First-principles data

crystal & space group & system & method & mean atomic volume [Å3/atom] & measured \\
\hline
NaMg4Ag5 & P4/m, no. 83 & non-spin-polarized & DFT (r2SCAN) & 18.8 & - \\
titanium pyroarsenate & C2, no. 5 & - & r2SCAN+D4 & 12.6 & TiAs2O7 (C2/c): volume 12.46 Å³/atom (298 K, diffraction) \\
K3Mn2Br7 & P63 & - & r2SCAN+U+rVV10 & 32.2 & - \\
rubidium tetrabromopalladate & P4/mmm, no. 123 & - & r2SCAN+rVV10 & 35.9 & - \\
CsRbS & P4/nmm, no. 129 & - & DFT (r2SCAN) & 39.0 & - \\
Li2MgHgAs2 & P-4m2 & - & DFT (r2SCAN) & 20.2 & - \\
LiRhTiO4 & Pmc21, no. 26 & non-spin-polarized & DFT (r2SCAN) & 10.3 & - \\
LiAuCl2 & R-3m, no. 166 & - & r2SCAN+rVV10 & 20.6 & - \\
CsTlF3 & C2/m & - & r2SCAN+rVV10 & 21.2 & - \\
rhodium(III) oxide(III) & - & - & DFT (r2SCAN) & 10.4 & - \\
Sr2PI & R-3m & - & r2SCAN+rVV10 & 34.1 & - \\
cadmium phosphorus triselenide & R-3, no. 148 & - & r2SCAN+D4 & 25.1 & - \\
Mg3Fe2H14 & P-3, no. 147 & - & DFT (r2SCAN) & 7.0 & - \\
NaNiMoF6 & P321 & - & r2SCAN+U & 13.0 & - \\
NaCoH3 & Pm-3m, no. 221 & - & DFT (PBE) & 7.6 & - \\
Ta2Be2CN2 & R-3m, no. 166 & - & DFT (r2SCAN) & 8.9 & - \\